When cubic Pt (Fm-3m) is calculated with vdW-DF2, the N(E) within ~0.2 eV of EF is 2.193 states/eV per atom, the ⟨vF⟩ is 3.427 10⁵ m/s, the Hill-averaged shear modulus GH is 21.03 GPa, the c11 is 171.5 GPa and the c12 is 147.9 GPa. In the lab, it shows a shear modulus of 60.9 GPa (annealed), a C11 of 346.7 GPa (single crystal, 300 K) and a C12 of 251 GPa (fcc).

When InAlSn2O6 (R3) is calculated with DFT (PBEsol), the lattice constant a is 5.441 Å, the cell length c is 14.42 Å, the calculated density is 6.403 g/cm3, the average nearest-neighbor distance ⟨dNN⟩ is 2.008 Å, the minimum first-shell distance around Sn is 2.065 Å and the first-shell Sn bond distance (max.) is 2.247 Å.

When a sheet of MnBiSbS4 is calculated with DFT (PBEsol), the largest on-site spin moment is 4.168 μB.

When tetragonal ordered Ca0.5Sr0.5TiO3 (P4/mmm) is calculated with PW91 (remark: doubtful: it includes the strain energy of another functional's geometry), the E_f is -3.15 eV per atom.

When trigonal CuMgO4Zn2 (P3m1) is calculated with DFT (PBEsol), the calculated density is 5.015 g/cm3, the average nearest-neighbor distance ⟨dNN⟩ is 1.957 Å, the lattice constant a is 3.241 Å, the cell length c is 10.29 Å and the mean Cu-site bond distance (CN = 4) is 1.960 Å.

When tetragonal FeNdSi (P4/nmm) (-4.5% biaxial strain in the (001) plane) is calculated with DFT (PBE) (remark: doubtful), the N(E) within ~0.2 eV of EF is 1.960 states/eV per atom, the spin polarization P close to the Fermi level is 61.19 %, the largest on-site spin moment is 3.043 μB, the E(ε) − E(0) is 44.98 meV/atom and the average in-plane stress (tensile positive) is -7.132 GPa.

When trigonal AlAsB2P2 (P3m1) (+1.2% uniaxial strain along [0001]) is calculated with PBE+D3, the E(ε) − E(0) is 1.930 meV/atom and the axial stress under uniaxial loading (tensile positive) is 3.373 GPa.

We ran r2SCAN+D3(BJ) on orthorhombic CuF2 (Pbca) (-0.5% uniaxial strain along [100]) and found that its largest on-site spin moment is 0.742 μB, its E(ε) − E(0) is 0.073 meV/atom and its axial stress under uniaxial loading (tensile positive) is -0.415 GPa. Measurements on unstrained CuF2 (monoclinic distorted rutile, P21/c) find an ordered moment of 0.75 μB (for Cu, neutron powder diffraction).

We ran DFT (r2SCAN) on monoclinic ordered Sn0.25Si0.75O2 (C2) and found that its theoretical electronic band gap is 4.06 eV.

When Mn2PCl (P-6m2) (on the lattice of Mn2AsCl) is calculated with PBE+rVV10L, the largest on-site spin moment is 3.909 μB.

We ran PET-MAD-S 1.6 (machine-learned potential) on tetragonal AsBrCaSr (P4/mmm) and found that its E_f is -1.78 eV per atom.

We ran HSE06@PBE on tetragonal AsNa3S4 (P-421c) (+2.4% biaxial strain in the (100) plane) and found that its theoretical smallest direct gap is 2.581 eV.

We ran DFT (PBE) on a 2D sheet of NiO (-0.8% uniaxial strain in its plane, at right angles to a shortest lattice vector) and found that its N(E) within ~0.2 eV of EF is 0.644 states/eV per atom, its spin polarization P close to the Fermi level is -44.31 %, its largest on-site spin moment is 0.947 μB, its E(ε) − E(0) is 0.815 meV/atom and its σ2D (uniaxial, tensile positive) is -0.716 N/m.

We ran DFT (PBEsol) on orthorhombic CdGeO4Zn (Imma) (on the lattice of CdZnSiO4) and found that its electron effective mass is 0.22 m0.

When AlCu (P4/mmm) (+2.25% biaxial strain in the (001) plane) is calculated with vdW-DF-cx (remark: doubtful), the E(ε) − E(0) is 6.068 meV/atom.

When monoclinic Ge2NbSi2Ti (C2) is calculated with PET-OMat-S (machine-learned potential) (remark: without LO-TO splitting), the maximum zone-center phonon frequency (no LO-TO splitting) is 356 cm-1.